Calculated properties

1. CoAl<sub>3</sub>O<sub>6</sub> in R3, No. 146, at 300 K: r2SCAN+U lattice thermal conductivity (a) 36 W/(m K), lattice thermal conductivity (b) 36 W/(m K), lattice thermal conductivity (c) 38 W/(m K)
2. wolframite-type manganese molybdate, at 600 K: r2SCAN+U lattice thermal conductivity 2.6 W/(m K), isotopically pure lattice thermal conductivity 2.6 W/(m K), lattice thermal conductivity in 100 nm grains 2.4 W/(m K), lattice thermal diffusivity 0.79 mm²/s, isochoric heat capacity 3.33 MJ/(m³ K), heat capacity weighted anharmonic linewidth percent of frequency 5.2
3. SbAsP<sub>2</sub> in Cm, No. 8, at 600 K: r2SCAN+rVV10 lattice thermal conductivity (a) 1.3 W/(m K), lattice thermal conductivity (b) 10 W/(m K), lattice thermal conductivity (c) 2.4 W/(m K)
4. zinc silicate phase II, at 600 K: r2SCAN lattice thermal conductivity (a) 4.9 W/(m K), lattice thermal conductivity (b) 4.9 W/(m K), lattice thermal conductivity (c) 5.1 W/(m K)
5. Cs<sub>2</sub>HfGe<sub>3</sub>O<sub>9</sub> in P6<sub>3</sub>/m, No. 176, at 300 K: r2SCAN lattice thermal conductivity 1.3 W/(m K), isotopically pure lattice thermal conductivity 1.3 W/(m K), lattice thermal conductivity in 100 nm grains 1.1 W/(m K), lattice thermal diffusivity 0.68 mm²/s, isochoric heat capacity 1.91 MJ/(m³ K), heat capacity weighted anharmonic linewidth percent of frequency 3.9
6. LaAl(BO3)2 in R-3, at 600 K: r2SCAN lattice thermal conductivity 3.1 W/(m K), isotopically pure lattice thermal conductivity 3.1 W/(m K), lattice thermal conductivity in 100 nm grains 2.7 W/(m K), lattice thermal diffusivity 0.93 mm²/s, isochoric heat capacity 3.30 MJ/(m³ K), heat capacity weighted anharmonic linewidth percent of frequency 5.0
7. SrZnPdF<sub>6</sub> in P312, No. 149, at 300 K: r2SCAN lattice thermal conductivity (a) 2.9 W/(m K), lattice thermal conductivity (b) 2.9 W/(m K), lattice thermal conductivity (c) 2.6 W/(m K)
8. Sr<sub>2</sub>Sn<sub>3</sub>O<sub>8</sub> in P6<sub>3</sub>mc, No. 186, at 300 K: r2SCAN lattice thermal conductivity 4.8 W/(m K), isotopically pure lattice thermal conductivity 4.8 W/(m K), lattice thermal conductivity in 100 nm grains 3.2 W/(m K), lattice thermal diffusivity 2.3 mm²/s, isochoric heat capacity 2.11 MJ/(m³ K), heat capacity weighted anharmonic linewidth percent of frequency 1.7
9. SrGaAsO in P6<sub>3</sub>mc, No. 186, at 300 K: r2SCAN lattice thermal conductivity 8.7 W/(m K), isotopically pure lattice thermal conductivity 8.8 W/(m K), lattice thermal conductivity in 100 nm grains 5.8 W/(m K), lattice thermal diffusivity 4.9 mm²/s, isochoric heat capacity 1.79 MJ/(m³ K), heat capacity weighted anharmonic linewidth percent of frequency 0.92
10. La<sub>2</sub>Ti<sub>4</sub>O<sub>11</sub> in C2/c, No. 15, at 600 K: r2SCAN lattice thermal conductivity 1.9 W/(m K), isotopically pure lattice thermal conductivity 1.9 W/(m K), lattice thermal conductivity in 100 nm grains 1.7 W/(m K), lattice thermal diffusivity 0.61 mm²/s, isochoric heat capacity 3.02 MJ/(m³ K), heat capacity weighted anharmonic linewidth percent of frequency 7.6
11. SrAl2S4 in Cccm, at 300 K: r2SCAN lattice thermal conductivity (a) 8.2 W/(m K), lattice thermal conductivity (b) 2.4 W/(m K), lattice thermal conductivity (c) 2.3 W/(m K)
12. MnGaSe3 in Pnma, at 600 K: r2SCAN (remark: metallic, and in good metals electrons carry most of the heat; the lattice part leaves out scattering by electrons, so may be too high) lattice thermal conductivity (a) 0.68 W/(m K), lattice thermal conductivity (b) 2.1 W/(m K), lattice thermal conductivity (c) 0.68 W/(m K)
13. Zn<sub>2</sub>SeS in R3m, No. 160, at 600 K: r2SCAN lattice thermal conductivity (a) 7.8 W/(m K), lattice thermal conductivity (b) 7.8 W/(m K), lattice thermal conductivity (c) 7.5 W/(m K)
14. LaSiO<sub>3</sub>F in P-62c, No. 190, at 300 K: r2SCAN lattice thermal conductivity 2.0 W/(m K), isotopically pure lattice thermal conductivity 2.0 W/(m K), lattice thermal conductivity in 100 nm grains 1.7 W/(m K), lattice thermal diffusivity 0.88 mm²/s, isochoric heat capacity 2.29 MJ/(m³ K), heat capacity weighted anharmonic linewidth percent of frequency 2.1
15. SrAs<sub>2</sub>O<sub>6</sub> in P6<sub>3</sub>/mcm, No. 193, at 600 K: r2SCAN lattice thermal conductivity (a) 9.0 W/(m K), lattice thermal conductivity (b) 9.0 W/(m K), lattice thermal conductivity (c) 3.9 W/(m K)
16. AgInGeSe4 in I-4, at 600 K: r2SCAN+rVV10 lattice thermal conductivity 0.77 W/(m K), isotopically pure lattice thermal conductivity 0.77 W/(m K), lattice thermal conductivity in 100 nm grains 0.59 W/(m K), lattice thermal diffusivity 0.52 mm²/s, isochoric heat capacity 1.50 MJ/(m³ K), heat capacity weighted anharmonic linewidth percent of frequency 5.9
17. vanadium dioxide(A) in P4/ncc, No. 130, at 300 K: r2SCAN+U lattice thermal conductivity (a) 6.9 W/(m K), lattice thermal conductivity (b) 6.9 W/(m K), lattice thermal conductivity (c) 12 W/(m K); vs experimental value: VO2 (P21/c): thermal conductivity 3.5 W/(m K) (polycrystal, 99% dense, 295 K, laser flash)
18. ZrWO<sub>4</sub> in I4<sub>1</sub>/amd, No. 141, at 600 K: r2SCAN+U lattice thermal conductivity (a) 7.3 W/(m K), lattice thermal conductivity (b) 7.3 W/(m K), lattice thermal conductivity (c) 7.5 W/(m K)
19. GeTeSe in C2/m, No. 12, at 600 K: r2SCAN+rVV10 lattice thermal conductivity 1.1 W/(m K), isotopically pure lattice thermal conductivity 1.1 W/(m K), lattice thermal conductivity in 100 nm grains 1.0 W/(m K), lattice thermal diffusivity 0.75 mm²/s, isochoric heat capacity 1.41 MJ/(m³ K), heat capacity weighted anharmonic linewidth percent of frequency 6.5
20. ZnMnAsO<sub>6</sub> in P-31c, No. 163, at 300 K: r2SCAN+U (remark: metallic, and in good metals electrons carry most of the heat; the lattice part leaves out scattering by electrons, so may be too high) lattice thermal conductivity (a) 6.1 W/(m K), lattice thermal conductivity (b) 6.1 W/(m K), lattice thermal conductivity (c) 4.1 W/(m K)
21. BaAsF in Cmcm, No. 63, at 300 K: r2SCAN+rVV10 (remark: metallic, and in good metals electrons carry most of the heat; the lattice part leaves out scattering by electrons, so may be too high) lattice thermal conductivity (a) 3.6 W/(m K), lattice thermal conductivity (b) 2.4 W/(m K), lattice thermal conductivity (c) 4.2 W/(m K)
22. MgInAlSe<sub>4</sub> in I-4, No. 82, at 300 K: r2SCAN+rVV10 lattice thermal conductivity 5.6 W/(m K), isotopically pure lattice thermal conductivity 5.7 W/(m K), lattice thermal conductivity in 100 nm grains 2.9 W/(m K), lattice thermal diffusivity 3.9 mm²/s, isochoric heat capacity 1.42 MJ/(m³ K), heat capacity weighted anharmonic linewidth percent of frequency 1.0
23. Mg<sub>3</sub>ZnO<sub>4</sub> in P-43m, No. 215, at 600 K: r2SCAN lattice thermal conductivity 19 W/(m K), isotopically pure lattice thermal conductivity 20 W/(m K), lattice thermal conductivity in 100 nm grains 13 W/(m K), lattice thermal diffusivity 5.8 mm²/s, isochoric heat capacity 3.23 MJ/(m³ K), heat capacity weighted anharmonic linewidth percent of frequency 1.5
24. TmCrO3 in Pnma, at 300 K: r2SCAN+U lattice thermal conductivity 8.7 W/(m K), isotopically pure lattice thermal conductivity 8.7 W/(m K), lattice thermal conductivity in 100 nm grains 4.8 W/(m K), lattice thermal diffusivity 2.9 mm²/s, isochoric heat capacity 2.94 MJ/(m³ K), heat capacity weighted anharmonic linewidth percent of frequency 1.5
25. TmBi<sub>2</sub>O<sub>4</sub>I in P4/mmm, No. 123, at 600 K: r2SCAN lattice thermal conductivity (a) 3.5 W/(m K), lattice thermal conductivity (b) 3.5 W/(m K), lattice thermal conductivity (c) 0.74 W/(m K)
26. LiMn<sub>4</sub>O<sub>8</sub> in P2<sub>1</sub>2<sub>1</sub>2<sub>1</sub>, No. 19, at 600 K: r2SCAN+U lattice thermal conductivity (a) 6.2 W/(m K), lattice thermal conductivity (b) 6.2 W/(m K), lattice thermal conductivity (c) 6.3 W/(m K)
27. CaMgSn in P-62m, No. 189, at 300 K: r2SCAN lattice thermal conductivity (a) 3.2 W/(m K), lattice thermal conductivity (b) 3.2 W/(m K), lattice thermal conductivity (c) 3.8 W/(m K)
28. Ba<sub>3</sub>Bi(BO<sub>3</sub>)<sub>3</sub> in R-3, No. 148, at 300 K: r2SCAN lattice thermal conductivity (a) 0.87 W/(m K), lattice thermal conductivity (b) 0.87 W/(m K), lattice thermal conductivity (c) 1.2 W/(m K)
29. CrP<sub>2</sub>S<sub>6</sub> in R3, No. 146, at 600 K: r2SCAN+rVV10 (remark: metallic, and in good metals electrons carry most of the heat; the lattice part leaves out scattering by electrons, so may be too high) lattice thermal conductivity 3.9 W/(m K), isotopically pure lattice thermal conductivity 3.9 W/(m K), lattice thermal conductivity in 100 nm grains 2.8 W/(m K), lattice thermal diffusivity 2.0 mm²/s, isochoric heat capacity 1.91 MJ/(m³ K), heat capacity weighted anharmonic linewidth percent of frequency 2.2
30. CaAu<sub>2</sub>F<sub>8</sub> in I422, No. 97, at 300 K: r2SCAN lattice thermal conductivity (a) 2.1 W/(m K), lattice thermal conductivity (b) 2.1 W/(m K), lattice thermal conductivity (c) 3.0 W/(m K)
31. β-PbO in Pbcm, at 300 K: r2SCAN+rVV10 lattice thermal conductivity 3.9 W/(m K), isotopically pure lattice thermal conductivity 3.9 W/(m K), lattice thermal conductivity in 100 nm grains 2.9 W/(m K), lattice thermal diffusivity 2.1 mm²/s, isochoric heat capacity 1.91 MJ/(m³ K), heat capacity weighted anharmonic linewidth percent of frequency 3.9; vs experimental value: PbO (phase not stated): thermal conductivity 2.77 W/(m K) (ceramic, 311 K, not fully dense, bulk density 7.98 g/cm3, high vacuum apparatus)
32. Cs<sub>3</sub>TaSe<sub>4</sub> in Pnma, No. 62, at 300 K: r2SCAN+rVV10 lattice thermal conductivity 0.23 W/(m K), isotopically pure lattice thermal conductivity 0.23 W/(m K), lattice thermal conductivity in 100 nm grains 0.22 W/(m K), lattice thermal diffusivity 0.22 mm²/s, isochoric heat capacity 1.03 MJ/(m³ K), heat capacity weighted anharmonic linewidth percent of frequency 6.6